Formula & Symmetry & System & experimental value & Method & Remark & Result \\
\hline
Mo2PtCo5 & Amm2 & - & - & MACE-MPA-0 (machine-learned potential) & - & lowest zone-center optical phonon frequency (negative if imaginary) 104.7 cm^-1 \\
C4H4Cl2HgN2O & P2_1/c & at 1.5 GPa & C4H4Cl2HgN2O (P21/c) at ambient pressure: volume = 13.60 Å³/atom (295 K, diffraction) & rVV10 & - & mean atomic volume 12.3 Å³ per atom \\
In2Ga5PBi6 & R3m & - & - & DFT-PBEsol & - & formation energy 0.07 eV atom⁻¹ \\
Ge & P43212 & - & - & DFT-PBEsol & - & calculated minimum direct band gap 0.430 eV \\
Mn3Fe3PdNi & Cmcm & at 1.5 GPa & - & DFT-PBEsol & - & magnetic moment per atom 2.00 Bohr magnetons per atom \\
CsNa2Bi & R3m & - & - & vdW-DF3-opt1 & - & near-Fermi-level density of states (DOS, window half-width ≈ 0.2 eV) 0.229 states/eV per atom; average Fermi velocity 1.549 10⁵ m/s \\
MnSnF6 & P-1 & - & - & HSEsol & - & calculated band gap 3.95 eV \\
Mg4TeSeS10 & P-1 & - & - & DFT-r2SCAN & - & distance from Mg to its farthest first-shell neighbor 3.113 Å \\
CsBi4Te6 & C2/m & (100)-plane biaxial strain: +1% & - & DFT-HSE06 & - & CBM effective mass 0.27 m_0 \\
HfTi4N & C2/c & +3.6% biaxial strain in the (010) plane & - & DFT-PBEsol & - & near-Fermi-level density of states (DOS, window half-width ≈ 0.4 eV) 0.999 states/eV per atom; energy relative to the unstrained structure 24.95 meV atom⁻¹; mean biaxial stress (tension positive) 6.971 GPa \\
Y2SeO6 & I-42m & (110)-plane biaxial strain: -1% & - & DFT-r2SCAN & - & calculated band gap 4.30 eV \\
MnFe3Co3Pt & P4mm & (001)-plane biaxial strain: -2% & - & DFT-HSE06 & not the ground state; doubtful & energy relative to the unstrained structure 11.83 meV atom⁻¹; mean biaxial stress (tension positive) -7.213 GPa \\
Hg2Cd2SeTe3 & P3m1 & - & - & DFT-r2SCAN & - & volumetric mass density 6.641 g/cm^3; average nearest-neighbour interatomic distance 2.781 Å; length of lattice vector a 4.577 Å; cell length c 14.99 Å; Cd-site bond length averaged over the 4 nearest neighbours 2.828 Å \\
WMo2S3Se3 & Cm & - & - & rVV10 & - & formation energy -0.75 eV atom⁻¹ \\
Co2Se3 & R-3 & - & - & PET-OMat-S (machine-learned potential) & without LO-TO splitting & highest optical phonon frequency at Γ 253 cm^-1 \\
Cs2NaVI6 & P-3m1 & [1-100]–[0001] shear strain: +3% & - & DFT-PBEsol & - & calculated band gap 0.00 eV \\
Cu3InSb2 & Cmcm & - & - & PET-OMAD-S (machine-learned potential) & - & mean atomic volume 18.5 Å³ per atom \\
Sc4RhAg3 & P4/mmm & - & - & LAK & doubtful: it includes the strain energy of another functional's geometry & formation energy -0.33 eV atom⁻¹ \\
C14H14I6Sn & Cc & - & - & B3PW91 & - & calculated minimum direct band gap 1.781 eV \\
Tl3ClBr2 & P-3m1 & - & - & HSEsol+SOC & - & compression modulus 22 GPa \\
Nb3Ta5 & P4/mmm & - & - & MACE-MPA-0 (machine-learned potential) & - & lowest zone-center optical phonon frequency (negative if imaginary) 32.79 cm^-1 \\
C4Cl3CoO4Ge & R3 & - & - & optB88-vdW & doubtful & hole effective mass m_h* harmonically averaged over directions 7.188 m_0 \\
Ca2AuP & R3m & - & - & LC-ωPBE+SOC & - & lowest zone-center optical phonon frequency (negative if imaginary) 64.04 cm^-1 \\
Hf6Bi2P & P-62m & - & - & DFT-PBEsol & - & near-Fermi-level density of states (DOS, window half-width ≈ 0.2 eV) 0.723 states/eV per atom \\
LiNbCl6 & R-3 & - & - & DFT-PBEsol & - & polycrystalline shear modulus in the Voigt-Reuss-Hill approximation 10.49 GPa; E_Hill 25.23 GPa; elastic stiffness constant C11 24.74 GPa; elastic stiffness constant C12 4.82 GPa; elastic stiffness constant C13 8.77 GPa \\
SiGe & P3m1 & - & - & GFN1-xTB (tight binding) & - & mean atomic volume 23.2 Å³ per atom \\
Co2Fe3Sn3 & Pmmm & - & - & DFT-r2SCAN & - & magnetic moment per atom 1.06 Bohr magnetons per atom \\
Ti2SiBiTe2 & P-4m2 & - & - & BEEF-vdW & - & formation energy -0.25 eV atom⁻¹ \\
Ta2WVO8 & P3m1 & - & - & rev-vdW-DF2 & - & largest atomic spin magnetic moment 0.482 μB \\
La3Co7Pd2 & R-3m & - & - & DFT-HSE06 & - & calculated band gap 0.00 eV \\
HfAl8 & I4/mmm & - & - & HISS & - & calculated band gap 0.00 eV \\
WMo2TaO8 & P2/m & - & - & DFT-PBEsol & - & near-Fermi-level density of states (DOS, window half-width ≈ 0.4 eV) 0.418 states/eV per atom \\